DFT results

According to LDA, AsBrCuMg in No. 123 has a heat of formation of -0.4 eV atom⁻¹.

According to PET-MAD-S 1.6 (machine-learned potential), HfTiO4 in I-4m2 (-0.75% biaxial strain in the (001) plane) has an E(ε) − E(0) of 1.245 meV atom⁻¹ and a mean in-plane stress (negative in compression) of -2.082 GPa.

At the SCAN level, AlB2-type chromium diboride shows a magnetization M of 0.6 μB/atom.

According to PBEsol, Si2C3 in R3m (at 9 GPa) has a cell parameter a of 2.767 Å, a lattice constant c of 40.55 Å, a ρ of 3.417 g/cm^3, a mean NN distance of 1.719 Å, a shortest center-to-vertex distance in the Si coordination polyhedron of 1.754 Å and a maximum first-shell bond length around silicon of 1.933 Å.

According to PBEsol, Nb₂O₉Pb₃Zr in No. 8 has an atomic volume of 14 Å3/atom.

At the PBE level, AuBr₂K in No. 164 (fixed KTlBr₂ cell) shows a mean NN distance of 3.260 Å and an average Au-site bond length (6 nearest neighbors) of 3.129 Å.

According to PBE, tetragonal Ruddlesden-Popper Hf₂O₇Sr₃ has a calculated E_g^dir of 4.022 eV.

According to PBEsol, AlAs₃Ga₂InSb in No. 25 (-1.5% biaxial strain parallel to (010)) has a maximum first-shell bond length around aluminum of 2.464 Å and a lattice strain perpendicular to the (010) planes of 0.980 %.

According to MS2, AuCuSb₂ in No. 65 has a mean density of states in a window of roughly ±0.2 eV centred on E_F of 0.392 states/eV per atom.

According to r2SCAN, Mn₂Nb₂ScTa in No. 44 (remark: doubtful: it includes the strain energy of another functional's geometry) has a heat of formation of 0.2 eV atom⁻¹.

When Ba2BiO6Ta (R-3) is measured, the band gap is 3.2 eV (film, 40 nm, optical absorption). At the B3LYP+D3(BJ)-ATM level, rhombohedral double perovskite Ba₂BiO₆Ta (under biaxial strain of +1.6% in the (0001) plane, other dimensions fixed) shows a calculated E_g^dir of 4.070 eV.

According to MACE-MPA-0 (machine-learned potential), Hf2ZrNb3N6 in P3m1 (+1% biaxial strain in the (0001) plane) has an E(ε) − E(0) of 2.113 meV atom⁻¹ and a mean in-plane stress (negative in compression) of 2.962 GPa.

At the PET-OMAD-S (machine-learned potential) level, Cs₂GeI₆Sn in No. 83 shows a C44 of 6.09 GPa, a Poisson's ratio (Hill) of 0.287, a longitudinal wave velocity of the polycrystalline aggregate of 2.518 km/s, a shear sound speed (polycrystalline) of 1.377 km/s and a θ_D from the mean sound velocity of 131.2 K.

According to PET-OMAD-S (machine-learned potential), AlAs₅Ga₆Sb₂ in No. 8 has a θ_D from the mean sound velocity of 292.6 K.

At the PBE level, ordered Ga₀.₅Al₀.₅P in No. 156 (+0.5% axial strain in the [0001] direction) shows a hole effective mass (harmonic mean over directions) of 0.310 mₑ, an E(ε) − E(0) of 0.258 meV atom⁻¹ and a σ (uniaxial, tension positive) of 0.791 GPa.

At the PET-MAD-S 1.6 (machine-learned potential) level, GaH₂O₄Y in No. 6 (-1% biaxial strain parallel to (001)) shows an atomic volume of 10 Å3/atom.